Benchmark for alpha-LiGaO2

Lattice constant c: calculated: GGA-PBEsol 14.43 Å; r²SCAN 14.39 Å; GGA-PBE 14.61 Å; DFT-LDA 14.15 Å | experiment: 14.47 Å (α, trigonal); 14.466 Å (powder)
Lattice constant a: calculated: GGA-PBE 2.946 Å; r²SCAN 2.913 Å; GGA-PBEsol 2.916 Å; DFT-LDA 2.877 Å | experiment: 2.911 Å (α, trigonal)